| crystal | symmetry | theory | remark | ΔE_f [eV per atom] | experimental value |
|---|---|---|---|---|---|
| ZrTe2 | P-3m1 | DFT-LDA | - | -0.95 | formation enthalpy -294.1 kJ/mol, or -1.016 eV/atom (powder, 298.15 K, fluorine combustion calorimetry) |
| Nb2AgLiTe6 | C2/m, #12 | r2SCAN+SOC | doubtful: it includes the strain energy of another functional's geometry | -0.46 | - |
| Ta3NbV2N6 | P3 | AM05 | doubtful: it includes the strain energy of another functional's geometry | -1.18 | - |
| TaZrHf2Se8 | C2/m, #12 | rev-vdW-DF2 | doubtful: it includes the strain energy of another functional's geometry | -1.23 | - |
| Al3Ga2InP2N4 | Cm, #8 | GGA-PBE | doubtful: it includes the strain energy of another functional's geometry | -0.44 | - |
| 2H-tantalum disulfide | P6_3/mmc, #194 | r2SCAN+rVV10 | doubtful: it includes the strain energy of another functional's geometry | -1.26 | formation enthalpy -354 kJ/mol, or -1.223 eV/atom (powder, Kubaschewski's thermochemical tables) |
| V2MnK2O7 | P-42_1m, #113 | DFT-LDA | doubtful: it includes the strain energy of another functional's geometry | -2.43 | - |
| ordered Sn0.75Si0.25C | P3m1, #156 | DFT-LDA | doubtful: it includes the strain energy of another functional's geometry | 0.79 | - |
| PbSnSi6C4Ge4 | Pm, #6 | RPBE | doubtful: it includes the strain energy of another functional's geometry | 0.46 | - |
| BiSbSeTe2 | R3m, #160 | DFT-LDA | doubtful: it includes the strain energy of another functional's geometry | -0.25 | - |
| Cs2AgVO4 | Cmc21 | GGA-PBE | doubtful: it includes the strain energy of another functional's geometry | -1.80 | - |
| ordered Si0.625Ge0.375 | P-43m, #215 | DFT-LDA | - | 0.02 | - |